{"formula": "Rb2LiRhCl6", "sg": "P-3m1, trigonal", "case": "(10-10) face, 17.9 Å film", "xc": "PBE0@PBE", "ionization energy [eV]": 6.79}
{"formula": "MgO", "case": "(110) face, 10.5 Å film", "xc": "LDA", "ionization energy [eV]": 5.01, "experiment": "MgO (Fm-3m): ionisation energy = 6.7 eV (MIES)"}
{"formula": "wurtzite ZnSe", "sg": "P63mc, hexagonal", "case": "(10-10) face, 10.5 Å film", "xc": "HSE06@PBE", "ionization energy [eV]": 6.34, "experiment": "ZnSe (F-43m): ionisation energy = 6.82 eV (vacuum-cleaved surface)"}
{"formula": "hexagonal GaTe", "case": "isolated sheet, 4 layers", "xc": "PBE+D3(BJ)", "ionization energy [eV]": 4.61, "experiment": "GaTe (C2/m): ionisation energy = 4.95 eV"}
{"formula": "ordered BiSbSe1.5Te1.5", "sg": "Pm, monoclinic", "case": "isolated sheet, 2 layers", "xc": "HSE06@PBE", "remark": "doubtful", "ionization energy [eV]": 4.79}
{"formula": "orthorhombic-I HfO2", "sg": "Pbca", "case": "(001) surface, 10.1 Å film", "xc": "HSE06@PBE", "ionization energy [eV]": 8.37}
{"formula": "wurtzite Si0.5Ge0.5", "sg": "P63mc, hexagonal", "case": "(11-20) face, 5.9 Å film, hydrogen-capped", "xc": "GGA-PBE", "ionization energy [eV]": 5.11}
{"formula": "ordered Sc0.6In0.4N", "sg": "C2/m, monoclinic", "case": "(100) face, 14.0 Å film", "xc": "rev-vdW-DF2", "ionization energy [eV]": 4.09}
{"formula": "LiBiO3", "sg": "R-3c, rhombohedral", "case": "(11-20) face, 8.2 Å film", "xc": "LDA", "ionization energy [eV]": 7.39}
{"formula": "ordered Ge0.25Si0.75", "sg": "Fmm2, orthorhombic", "case": "(100) face, 5.8 Å film, hydrogen-capped", "xc": "LDA", "ionization energy [eV]": 4.99}
{"formula": "PbSb2Te4", "sg": "R-3m, rhombohedral", "case": "isolated sheet, 2 layers", "xc": "HSE", "ionization energy [eV]": 5.05}
{"formula": "ordered MgSn0.5Si0.5N2", "sg": "I-4, tetragonal", "case": "(100) face, 4.7 Å film", "xc": "GGA-PBE", "ionization energy [eV]": 4.38}
{"formula": "Mg2ZnO3", "sg": "Immm", "case": "(001) surface, 18.1 Å film", "xc": "PBE+D3(BJ)", "ionization energy [eV]": 4.40}
{"formula": "Cu2O", "sg": "Pn-3m, cubic", "case": "(111) face, 9.7 Å film", "xc": "GGA-PBEsol", "ionization energy [eV]": 4.81, "experiment": "ionisation energy = 5.62 eV (cuprite, simple cubic, (111) face, 300 K, photoemission with 6 eV laser light)"}
{"formula": "ordered Hf0.5Ti0.5Se2", "sg": "P21/m, monoclinic", "case": "(010) face, 7.7 Å film", "xc": "GGA-PBE", "ionization energy [eV]": 5.95}
{"formula": "ordered Mg0.5Zn0.5O", "sg": "Cm, monoclinic", "case": "(010) face, 6.6 Å film", "xc": "GGA-PBE", "ionization energy [eV]": 5.73}
{"formula": "Sc3InAlN5", "sg": "Cm", "case": "(010) surface, 8.9 Å film", "xc": "GGA-PBEsol", "ionization energy [eV]": 4.13}
{"formula": "zinc-blende AlN", "case": "(110) face, 7.7 Å film", "xc": "GGA-PBE", "ionization energy [eV]": 5.49, "experiment": "AlN (P63mc): ionisation energy = 9.5 eV (air-exposed epitaxial film, unchanged after sputter and anneal, synchrotron ARUPS)"}
{"formula": "wurtzite HgS", "sg": "P63mc", "case": "(10-10) surface, 3.6 Å film", "xc": "WC", "ionization energy [eV]": 5.27, "experiment": "HgS (phase not stated): ionisation energy = 5.9 eV (photoelectric threshold)"}
{"formula": "Sn3TeSSe4", "case": "isolated sheet", "xc": "GGA-PBEsol", "remark": "doubtful", "ionization energy [eV]": 5.33}
{"formula": "C", "sg": "R-3, rhombohedral", "case": "(10-11) face, 3.9 Å film, hydrogen-capped", "xc": "GGA-PBEsol", "ionization energy [eV]": 4.62}
{"formula": "Li4PH", "sg": "I41/a, tetragonal", "case": "(001) face, 9.0 Å film", "xc": "HSE06@PBE", "ionization energy [eV]": 3.85}
{"formula": "CdPbSSe", "sg": "R3m, rhombohedral", "case": "(11-20) face, 4.1 Å film", "xc": "HSE06@PBE", "ionization energy [eV]": 5.62}
{"formula": "In2SiS", "sg": "R3m", "case": "(11-20) surface, 4.3 Å film", "xc": "LDA", "ionization energy [eV]": 5.36}
{"formula": "BaZrO2", "sg": "R3m, rhombohedral", "case": "(11-20) face, 5.6 Å film", "xc": "GGA-PBE", "ionization energy [eV]": 2.15}
{"formula": "MgZn2Se3", "sg": "Imm2, orthorhombic", "case": "(010) face, 12.2 Å film", "xc": "HSE06@PBE", "ionization energy [eV]": 6.70}
{"formula": "InP", "case": "(110) face, 16.6 Å film", "xc": "GGA-PBEsol", "ionization energy [eV]": 5.17, "experiment": "ionisation energy = 5.69 eV ((110) face, photoelectric threshold)"}
{"formula": "zinc-blende HgSe", "case": "(110) face, 13.0 Å film", "xc": "LDA", "ionization energy [eV]": 5.38, "experiment": "HgSe (F-43m): ionisation energy = 5.8 eV (photoelectric threshold)"}
{"formula": "ilmenite-type LiNbO3", "sg": "R-3", "case": "(11-20) surface, 7.8 Å film", "xc": "HSE06@PBE", "ionization energy [eV]": 8.18}
{"formula": "InAlAsSb", "sg": "P3m1", "case": "(11-20) surface, 6.5 Å film", "xc": "r²SCAN", "ionization energy [eV]": 5.33}
{"formula": "CsSrBr3", "sg": "Pnma", "case": "(100) surface, 12.6 Å film", "xc": "GGA-PBEsol", "ionization energy [eV]": 6.65}
{"formula": "ordered Mg0.25Zn0.75O", "sg": "P3m1, trigonal", "case": "(11-20) face, 8.1 Å film", "xc": "GGA-PBEsol", "ionization energy [eV]": 5.86}